Formula, Symmetry, System, Method, Remark, Result, lab value
GeS2, P3121, +0.75% biaxial strain in the (0001) plane, HSE06, -, strain normal to the (0001) plane -0.216 %, -
GeSn2S6, No. 148, -, r2SCAN+D3(BJ), doubtful, hole mass (harmonic mean over directions) 1.460 m_e, -
SrLaAg2Ga2, No. 164, +2.4% uniaxial strain along [11-20], PET-OMAD-S (machine-learned potential), -, "energy relative to the unstrained cell 3.101 meV/atom; uniaxial stress, positive in tension 1.687 GPa", -
MgGeN2 (magnesium germanium nitride), No. 122, -, PBEsol, -, formation energy -0.68 eV/atom, -
Ti4CoSi, No. 97, -, LAK, -, density of states within about 0.2 eV of the Fermi level 1.257 states/eV per atom, -
thortveitite-type cobalt(II) pyrophosphate, -, -, HSE06, -, density 4.045 g/cm³; mean distance to the nearest neighbour 1.625 Å; lattice constant a 6.534 Å; lattice constant b 8.397 Å; lattice constant c 4.488 Å; β of the conventional cell 103.3 °, -
Sn7Sb, No. 121, on the lattice of Sn7Ge, r2SCAN, -, calculated band gap 0.00 eV, -
RbBeCl3, No. 36, +2.4% uniaxial strain along [001], r2SCAN+D3(BJ), -, calculated smallest direct gap 6.318 eV, -
ordered NaSn0.5Ge0.5I3, No. 146, -, PBEsol, -, elastic Debye temperature 128.4 K, -
LaFBr2, No. 194, -0.75% uniaxial strain along [11-20], rVV10, -, lowest optical phonon at the zone centre (negative if imaginary) 20.71 cm⁻¹, -
Li3PTeSe3, No. 8, -, HSE06, -, calculated band gap 2.49 eV, -
CaGaAlS4, No. 63, -, r2SCAN+rVV10, -, calculated band gap 2.01 eV, -
Ni9CdIn2, No. 164, -, PBEsol+DMFT, -, largest lasting moment of a d shell in the paramagnet 0.261 μB; largest instantaneous moment of a d shell 0.998 μB; mass enhancement of the quasiparticles 2.036, -
TiMnRhSi, F-43m, -, HSE06, -, electron effective mass 0.53 m_e, -
OsBiSb, No. 31, -, PET-OMat-S+D3(BJ) (machine-learned potential), -, volume 22.7 Å³/atom, -
MgAl2Se4, No. 111, -, r2SCAN+D3(BJ)-ATM, -, calculated band gap 2.75 eV, -
BaScGeF, P4/nmm, -, r2SCAN, -, lattice constant a 4.669 Å; lattice constant c 9.300 Å; density 4.487 g/cm³; mean distance to the nearest neighbour 2.703 Å; shortest distance from F to its first shell of neighbours 2.686 Å; longest distance from F to its first shell of neighbours 2.686 Å, -
LaNiAl4Ge2, No. 166, -, MACE-MPA-0 (machine-learned potential), -, lowest optical phonon at the zone centre (negative if imaginary) 67.34 cm⁻¹, -
SnSTe, No. 12, -, rVV10, -, volume 29.4 Å³/atom, -
LaNiAl2, No. 63, -, HISS, -, density of states within about 0.2 eV of the Fermi level 0.389 states/eV per atom, -
Hf4O, No. 221, -, LDA, -, lowest optical phonon at the zone centre (negative if imaginary) 118.5 cm⁻¹, -
CaMg2P2, No. 164, -, r2SCAN, -, volume 21.5 Å³/atom, -
Rh3Ga, No. 194, -, PET-MAD-S 1.6 (machine-learned potential), -, formation energy -0.29 eV/atom, -
Nb3Si2, No. 127, -, r2SCAN, -, formation energy -0.71 eV/atom, -
ZrRuNiGa, F-43m, -, LDA, -, calculated band gap 0.00 eV, -
Al2SnTe, I-42d, -, SCAN, doubtful: it includes the strain energy of another functional's geometry, formation energy -0.13 eV/atom, -
ZnS2C2O6F6, No. 148, -, SevenNet-0+D3(BJ) (machine-learned potential), -, formation energy -1.47 eV/atom, -
K6OPo2, No. 164, -, PBEsol, -, formation energy -0.96 eV/atom, -
YCd2AsO6, No. 146, -, r2SCAN+rVV10, -, formation energy -2.04 eV/atom, -
TaTiSn2C4, P3m1, -, PET-OMat-S (machine-learned potential), -, bulk modulus 140 GPa, -
AlB2-type titanium diboride, No. 191, -, PBEsol, -, bulk modulus 265 GPa, "bulk modulus 260 GPa (powder, high-pressure X-ray diffraction)"
SrSeO4 (strontium selenate), No. 141, -, r2SCAN, -, volume 15.5 Å³/atom, SrSeO4 (P21/c): volume 14.52 Å³/atom (diffraction)